DFT (PBEsol) run on TiNbP2 (R3m, #160) finished: calculated VBM–CBM gap = 0.00 eV
SCAN run on ZnRuAs (P-62m, #189) finished: calculated VBM–CBM gap = 0.00 eV
PBEsol+SOC run on TbRu2B2 (I4/mmm) finished: net magnetization = 1.21 μB per atom
PBEsol+D3(BJ) run on Ba2ZnSn (Fm-3m) finished: B_0 = 32 GPa
AM05 run on NbV2RuN4 (P3m1, #156) finished: DOS near E_F (about ±0.2 eV) = 0.557 states/eV per atom
MACE-MPA-0+D3(BJ) (machine-learned potential) run on NaAgCd4Ga2Se8 (Pm, #6) finished: B_0 = 44 GPa
PET-MAD-S 1.6 (machine-learned potential) run on Li2LaScTe4 (P2/m, #10) finished: B_0 = 34 GPa
DFT (PBEsol) run on 2H-CuAlO2, under biaxial strain of -3.6% in the (11-20) plane finished: calculated VBM–CBM gap = 2.25 eV
DFT (PBEsol) run on SrCa2SSe2 (Immm, #71), under biaxial strain of -3.6% in the (001) plane finished: V/N = 24.5 Å³ per atom
DFT (PBEsol) run on InAl4Sb5 (R3m) (remark: doubtful) finished: one-third of the trace of the high-frequency dielectric tensor = 12.81, mean phonon thermal conductivity κ_ph at a temperature of 300 K = 15.02 W m⁻¹ K⁻¹, phonon thermal conductivity κ_ph in the plane normal to c at 300 K = 17.67 W m⁻¹ K⁻¹, c-axis lattice thermal conductivity at 300 K = 9.705 W m⁻¹ K⁻¹, Tr(κ_L)/3 at 300 K with zero isotopic mass variance = 15.20 W m⁻¹ K⁻¹, directionally averaged long-wavelength refractive index = 3.580
DFT (PBEsol) run on BaCu2TiO3Se (P1) finished: Debye temperature (elastic) = 223.0 K
BEEF-vdW run on Ba2SrAu (P4/mmm, #123) finished: DOS near E_F (about ±0.2 eV) = 1.111 states/eV per atom, average Fermi velocity = 3.020 10⁵ m/s
MACE-MPA-0+D3(BJ) (machine-learned potential) run on ordered ZnSiP0.5As1.5 (C2, #5) finished: E_f = -0.20 eV atom⁻¹
DFT-LDA run on ZrS (P4/nmm, #129), under biaxial strain of -1% in the (001) plane finished: V/N = 16.8 Å³ per atom; vs lab value: unstrained ZrS (P4/nmm): volume 19.88 Å³/atom (diffraction)
SevenNet-0+D3(BJ) (machine-learned potential) run on ordered In0.5Ga0.5S0.75Se0.25 (Cm, #8), under biaxial strain of +1% in the (100) plane finished: strain-induced change in total energy = 1.542 meV/atom, average in-plane stress (tensile positive) = 0.984 GPa
PBEsol+SOC run on TiCu3 (Fm-3m) finished: DOS near E_F (about ±0.2 eV) = 0.767 states/eV per atom
DFT (PBEsol) run on SnGe3Si6 (R3m), -1.2% biaxial strain in the (0001) plane finished: strain-induced change in total energy = 3.279 meV/atom, average in-plane stress (tensile positive) = -1.990 GPa
DFT-LDA run on BClBrI (P21/m, #11), P = 3 GPa finished: V/N = 24.3 Å³ per atom
HISS run on WTlOI2Br2 (C2/m, #12) (remark: doubtful: it includes the strain energy of another functional's geometry) finished: E_mix (ref. WTlOBr4 and WTlOI4, both C2/m) = 2.128 meV/atom
PET-OMat-S (machine-learned potential) run on VFe4AlPb2 (R-3m, #166) finished: B_0 = 132 GPa
HSE06 hybrid DFT run on ordered Cd0.4Hg0.4Zn0.2S (I-4m2, #119), under biaxial strain of -1.5% in the (001) plane finished: strain component in the direction normal to (001) = 2.020 %
HSE06 hybrid DFT run on LaAsO4 (I41/a, #88) finished: E_f = -2.49 eV atom⁻¹; vs lab value: LaAsO4 (P21/c): formation enthalpy -2.6894 eV/atom (298 K)
r2SCAN meta-GGA run on Sr2HfTe4 (Pbam) finished: density = 5.804 g/cm^3, nearest-neighbor distance averaged over all atoms = 3.008 Å, a-axis lattice constant = 8.238 Å, lattice parameter b = 13.50 Å, c lattice constant = 4.447 Å, mean first-shell distance at the Te site = 2.938 Å
BLYP run on MgZr3C (Pm-3m) finished: DOS near E_F (about ±0.2 eV) = 0.575 states/eV per atom
rVV10 run on SbS2 (C2/m, #12), (001)-plane biaxial strain: +1%, cell clamped out of plane finished: calculated E_g (direct) = 0.811 eV
PET-OMAD-S (machine-learned potential) run on ZnCrO4 (P2/c, #13) (remark: without LO-TO splitting) finished: top zone-centre optical mode = 848 1/cm
DFT (PBEsol) run on MgCdV2O7 (C2, #5) finished: V/N = 13.0 Å³ per atom
DFT (PBEsol) run on Ba2AsCl (P4/mmm, #123) finished: B_0 = 34 GPa
DD-RSH-CAM run on Ca3SeC3 (P-6m2, #187), (0001)-plane biaxial strain: +2%, cell clamped out of plane finished: calculated VBM–CBM gap = 2.39 eV
MACE-MPA-0 (machine-learned potential) run on Ba2Cu3O5 (Cmmm, #65) finished: E_f = -1.53 eV atom⁻¹
r²SCAN+D3(BJ) run on Te2O3F2 (P-1, #2) finished: lowest Γ-point phonon frequency excluding acoustic modes (imaginary reported as negative) = 77.02 1/cm
PET-OMAD-S (machine-learned potential) run on MoNiSi2 (P4/nmm, #129) finished: B_0 = 197 GPa